Q: What does r2SCAN give for ilmenite CdTiO3 (R-3) (at 2 GPa)?
A: The calculated VBM–CBM gap is 3.51 eV.
As measured, CdTiO3 (R-3) has a band gap of 3.98 eV (film, 125.07 nm, UV-Vis transmission).

Q: What does HSE06 give for Hf3Co2Ni2Si5 (Pmm2)?
A: The calculated VBM–CBM gap is 0.00 eV.

Q: What does r2SCAN give for MnCu4S5 (I-4) (-2% biaxial strain in the (001) plane)?
A: The calculated VBM–CBM gap is 0.00 eV.

Task: estimate the GW (G₀W₀@HSE06) result for CaCoS2O8 (C2/m).
Answer: calculated VBM–CBM gap 7.73 eV

Q: What does HSE06 give for Cu2InGaO4 (P-6m2)?
A: The calculated VBM–CBM gap is 1.85 eV.

Task: estimate the r2SCAN result for AgCu (P4/mmm).
Answer: calculated VBM–CBM gap 0.00 eV

Q: What does r2SCAN give for VW4Ge3 (I4/mcm) ((001) biaxial strain, ε = -1.5%)?
A: The calculated VBM–CBM gap is 0.00 eV.

Q: What does rev-vdW-DF2 give for CdSn2ZnO4 (Imm2)?
A: The calculated VBM–CBM gap is 0.96 eV.

Q: What does r2SCAN give for Sc2MnCuSi4 (Amm2) (+2.4% equibiaxial strain in (001), other strain components zero)?
A: The calculated VBM–CBM gap is 0.00 eV.

Q: What does AM05 give for MgMnF6 (P312)?
A: The calculated VBM–CBM gap is 2.04 eV.

Q: What does HSE06 give for Li4SnSiS6 (P1) (ε_[100] = +4.5%, uniaxial)?
A: The calculated VBM–CBM gap is 3.47 eV.

Task: estimate the HSE06 result for Zr4TiMg5 (P4/mmm) ((001) biaxial strain, ε = +1%).
Answer: calculated VBM–CBM gap 0.00 eV

Q: What does TM give for Hf6NO (R-3) (at 3 GPa)?
A: The calculated VBM–CBM gap is 0.00 eV.

Q: What does MS2 give for A15 Ta?
A: The calculated VBM–CBM gap is 0.00 eV.
When Ta (phase not stated) is measured, the band gap is 0 eV (a metal, no gap).

Q: What does HSE06 give for CrMoB2 (Amm2)?
A: The calculated VBM–CBM gap is 0.00 eV.

Task: estimate the r2SCAN result for La4CoBiSb (Amm2) (ε_[100] = +3%, uniaxial).
Answer: calculated VBM–CBM gap 0.00 eV